DFT results

Crystal  Symmetry  Case  Functional  Remark  Result  measured
FeNi  Pm-3m  -  r2SCAN meta-GGA  -  calculated bandgap 0.00 eV  -
indium vanadium oxide (InVO$_3$)  R32, No. 155  -  r2SCAN meta-GGA  -  density of electronic states g(E) within roughly 0.2 eV on either side of the Fermi level 0.136 states/eV per atom; electron spin polarization in an energy window around E$_F$ 99.99 %; maximum local spin moment 1.557 Bohr magnetons  -
B2 AgZn  -  -  r2SCAN meta-GGA  -  volume 15.6 Å3/atom  volume = 15.72 Å³/atom (diffraction)
tetragonal PbTiO3  P4mm  -  DFT (PBEsol)  -  frequency of the lowest Γ-point optical mode (negative values denote imaginary frequencies) 89.34 1/cm; ε$_∞$ (isotropic average) 7.193; long-wavelength refractive index n$_∞$ averaged over polarisation directions 2.682  electronic permittivity = 7 (300 K), refractive index = 2.75 (tetragonal, at 589 nm)
tin sulfide (SnS$_2$)  -  2D form  WC  -  EA 5.22 eV  -
WNi intermetallic  P4/mmm, No. 123  under biaxial strain of +0.8% in the (001) plane  r2SCAN meta-GGA  -  relative change in the (001) interplanar spacing -0.870 %  -
O$_6$Pb$_2$SiTi  Fm$\bar{3}$m, No. 225  -  DFT (PBE)  -  calculated minimum direct band gap 1.691 eV  -
zirconium platinum sulfide (ZrPtS$_4$)  P2/m, No. 10  uniaxial strain ∥ [001]: +3%, transverse dimensions constant  DFT-LDA  -  calculated bandgap 0.49 eV  -
tungsten molybdenum boride (WMoB$_4$)  P$\bar{3}$m1, No. 164  under biaxial strain of +2.4% in the (0001) plane  DFT (PBEsol)  -  relative change in the (0001) interplanar spacing -1.133 %  -
Mg$_3$SeTe$_2$  P3m1, No. 156  under biaxial strain of -0.5% in the (0001) plane  GW (G0W0@PBE)  -  calculated minimum direct band gap 3.077 eV  -
zirconium titanium oxide (ZrTiO$_4$)  Cmmm, No. 65  +1.5% [001] uniaxial strain  DFT-LDA  -  energy difference ΔE with respect to the unstrained lattice 2.781 meV/atom; stress along the uniaxial loading direction (positive for tension) 5.306 GPa  -
yttrium manganese iron silicide (Y$_4$MnFe$_3$Si$_4$)  P$\bar{4}$m2, No. 115  -  DFT (PBEsol)  -  ρ$_{calc}$ 5.534 g/cm^3; ⟨d$_{NN}$⟩ 2.518 Å; cell parameter a 3.960 Å; lattice parameter c 13.21 Å; average Y-site bond length (first coordination sphere) 2.933 Å  -
tantalum tin carbide (TaSnC$_2$)  P6$_3$mc, No. 186  P = 5 GPa  r2SCAN meta-GGA  -  density of electronic states g(E) within roughly 0.2 eV on either side of the Fermi level 0.294 states/eV per atom  -
h-BN  -  -1.6% [1$\bar{1}$00] uniaxial strain  rev-vdW-DF2  -  effective mass of electrons 0.52 m0  -
C$_4$Ge$_2$Pb$_3$Si$_3$  P3m1, No. 156  -  rev-vdW-DF2  -  volume 17.8 Å3/atom  -
InGaAl2N4  P3m1  +2% biaxial strain in the (11-20) plane  SevenNet-0 (machine-learned potential)  -  energy difference ΔE with respect to the unstrained lattice 9.947 meV/atom; average in-plane stress (tensile positive) 6.466 GPa  -
indium gallium selenide (InGa$_3$Se$_4$)  P3m1, No. 156  -  DFT-LDA  -  volume 24.5 Å3/atom  -
gallium aluminum oxide (Ga$_3$AlO$_6$)  Cm, No. 8  +0.75% [001] uniaxial strain  GFN1-xTB (tight binding)  -  volume 11.1 Å3/atom  -
Au$_2$CuInSn intermetallic  P3m1, No. 156  under biaxial strain of -3% in the (11$\bar{2}$0) plane  DFT (PBE)  -  volume 20.3 Å3/atom  -
WP  P-6m2  -  PET-OMat-S (machine-learned potential)  -  frequency of the lowest Γ-point optical mode (negative values denote imaginary frequencies) 357.3 1/cm  -
ruthenium palladium nickel silicide (Ru$_2$PdNiSi$_4$)  Pm, No. 6  -  SevenNet-0 (machine-learned potential)  -  modulus of rigidity (Hill average) 53.22 GPa; isotropic Young's modulus in the Voigt–Reuss–Hill (VRH) scheme 145.3 GPa  -
yttrium scandium aluminum nitride (YScAl$_2$N$_4$)  Cmmm, No. 65  -  DFT (PBE)  -  longest Al–neighbour distance in the first coordination sphere 2.238 Å  -
vanadium hafnium tantalum carbide (V$_3$Hf$_2$Ta$_3$C$_8$)  Pm, No. 6  under biaxial strain of +2% in the (100) plane  PET-OMAD-S (machine-learned potential)  -  energy difference ΔE with respect to the unstrained lattice 14.97 meV/atom; average in-plane stress (tensile positive) 11.23 GPa  -
MoS$_2$Se$_2$W  Cm, No. 8  [010]–[001] shear strain: +3.6%  PBE+D3(BJ)  without LO-TO splitting  top zone-centre optical mode 429 1/cm  -